formula, space group, theory, mean atomic volume [A^3/atom], measured
SnRh₂Ba₂, "C2/c, no. 15", r2SCAN meta-GGA, 27, -
RuY₂La₂, "C2/m, no. 12", r2SCAN meta-GGA, 32, -
BiPt₂BaAs, "P2₁/m, no. 11", r2SCAN meta-GGA, 25, -
Pt₃RhMg₄, "I4/mmm, no. 139", r2SCAN meta-GGA, 15, -
MoV₂B₆, "P6/mmm, no. 191", r2SCAN meta-GGA, 8, -
NiCuAc₂O₆, "Fm3̄m, no. 225", r²SCAN+U, 12, -
LaNaSeS, "R3m, no. 160", r²SCAN+rVV10, 27, -
Au₄Sr₃Si₂, "C2/m, no. 12", r2SCAN meta-GGA, 25, -
green phase CuDy₂BaO₅, -, r2SCAN meta-GGA, 14, volume = 13.81 Å³/atom (diffraction)
AgZr₂Hf, "P4/mmm, no. 123", r2SCAN meta-GGA, 21, -
AuNiYSi₂, "I4̄m2, no. 119", r2SCAN meta-GGA, 17, -
InCo₄S₈, "F4̄3m, no. 216", r2SCAN meta-GGA, 18, -
ThCr2Si2-type Ir₂HoSi₂, -, r2SCAN meta-GGA, 16, -
In3IBrCl, P21/m, r²SCAN+rVV10, 32, -
GdLaN₂, "R3̄m, no. 166", r2SCAN meta-GGA, 17, -
VInCl₂F, "P4/mmm, no. 123", r²SCAN+U, 21, -
La₂Au₄Ge₃Bi, "P4̄m2, no. 115", r2SCAN meta-GGA, 23, -
TaP₄S₆Cl₅, "P1̄, no. 2", r²SCAN+rVV10, 25, -
Au₃Pd₂Mg₂, "C2/m, no. 12", r2SCAN meta-GGA, 17, -
Pt₃Mg₂Ge, "R3̄m, no. 166", r2SCAN meta-GGA, 17, -
Na4Ga3Ge3O12I, P-43n, r2SCAN meta-GGA, 17, -
SrCaYBiO6, P222, r2SCAN meta-GGA, 15, -
C₆H₆AgClN₄O₄, "P1̄, no. 2", r²SCAN+rVV10, 11, "volume = 11.52 Å³/atom (298 K, diffraction)"
NpSrTlBr₆, "P3̄1c, no. 163", r²SCAN+rVV10, 38, -